When NaRbTe [F4̄3m, cubic] is calculated with HSE06, the computed bandgap is 2.65 eV. We ran PBEsol on BaBrSe [Immm, orthorhombic] (-3% uniaxial strain parallel to [010]) and found that its volume is 34.8 Å3/atom. When Ti₃W₅ [I4̄m2, tetragonal] is calculated with r2SCAN+SOC, the N(E) within ~0.2 eV of EF is 1.027 states/eV per atom. We ran PET-OMat-S (machine-learned potential) on delafossite CoO₂Pd (+1.6% biaxial strain parallel to (101̄0)) and found that its softest optical mode frequency at q = 0 (negative if unstable) is 152.4 cm^-1. We ran PET-OMAD-S (machine-learned potential) on ordered Sn₀.₁₂₅Ge₀.₁₂₅Si₀.₇₅ [Pmm2, orthorhombic] (at 4 GPa) (remark: without LO-TO splitting) and found that its highest optical phonon frequency at Γ is 502 cm^-1. When AgCa₆Cu₃Mg₂ [I4mm, tetragonal] is calculated with PET-OMat-S (machine-learned potential), the heat of formation is -0.09 eV per atom. We ran PBEsol on Ru3Zn [P4/mmm] (on the lattice of Co3Zn) and found that its N(E) within ~0.2 eV of EF is 0.821 states/eV per atom and its average band velocity magnitude at EF is 5.079 10⁵ m/s. When Hf2NbCN2 [Imm2] is calculated with PBEsol+DMFT, the maximum dynamically screened moment of a d shell in the paramagnetic state is 0.088 Bohr magnetons, the maximum instantaneous local moment of a d shell is 1.635 Bohr magnetons and the mass enhancement m*/m is 1.060. We ran MACE-MPA-0 (machine-learned potential) on ordered CaHf₀.₅Zr₀.₅P₂ [P2/m, monoclinic] and found that its volume is 21.1 Å3/atom. When TiNbCN [P-3m1] (on the lattice of TiMoCN) is calculated with r²SCAN, the average nearest-neighbor distance is 2.143 Å and the average Nb-site bond length (6 nearest neighbors) is 2.225 Å. We ran HSE06 on CsLiO₄Se [F4̄3m, cubic] and found that its cell length a is 8.170 Å, its mass density is 3.444 g/cm³ and its average nearest-neighbor distance is 1.927 Å. We ran r²SCAN on BaGeSi [P6̄m2, hexagonal] and found that its heat of formation is -0.44 eV per atom. We ran PET-OMat-S+D3(BJ) (machine-learned potential) on PdO₂ (palladium(IV) oxide) [P6₃mc, hexagonal] and found that its bulk modulus B is 72 GPa. When InGa4Sb5 [R3m] (at 1.5 GPa) is calculated with HSE06, the computed bandgap is 0.58 eV. When Ga₂ZnZr [P4/mmm, tetragonal] is calculated with r²SCAN, the ρ(300 K) is 7.6 micro-ohm cm. We ran WC on CSbZr₂ [P6₃/mmc, hexagonal] and found that its N(E) within ~0.2 eV of EF is 0.523 states/eV per atom. Experiment gives SiS2 (I-42d) at ambient pressure a volume of 21.34 Å³/atom (diffraction). When HP1-SiS2 [P21/c] (at 8 GPa) is calculated with rVV10, the volume is 18.8 Å3/atom. When wurtzite indium mononitride [P6₃mc, hexagonal] (-0.8% uniaxial strain parallel to [112̄0]) is calculated with vdW-DF2, the E_strain is 0.512 meV per atom and the uniaxial tensile stress (negative in compression) is -1.094 GPa. When Cd₂Mg₅S₇ [R3m, rhombohedral] is calculated with HSE06, the computed bandgap is 3.30 eV. We ran HSE06+D3 on BaBrO [C2/m, monoclinic] (remark: without LO-TO splitting) and found that its highest optical phonon frequency at Γ is 879 cm^-1. We ran PBEsol+D3(BJ) on ordered In₀.₂₅Ga₀.₇₅Sb₀.₇₅As₀.₂₅ [Pm, monoclinic] (remark: doubtful: it includes the strain energy of another functional's geometry) and found that its energy relative to the composition-weighted average of InGa₃Sb₄ and InGa₃As₄ in their Pm forms is -3.996 meV per atom. We ran optB86b-vdW on Mn₂NiRh₃Sc₂ [Fmmm, orthorhombic] (remark: doubtful: it includes the strain energy of another functional's geometry) and found that its energy relative to the composition-weighted average of ScMnRh₂ and ScMnNi₂ in their P4/mmm forms is 1.700 meV per atom. We ran PBEsol on Ca₂MgS₂Te [C2/c, monoclinic] and found that its heat of formation is -1.70 eV per atom. We ran HSE06 on Ir₂MgSn₂ [P3̄m1, trigonal] (-0.75% biaxial strain parallel to (112̄0)) and found that its volume is 18.5 Å3/atom.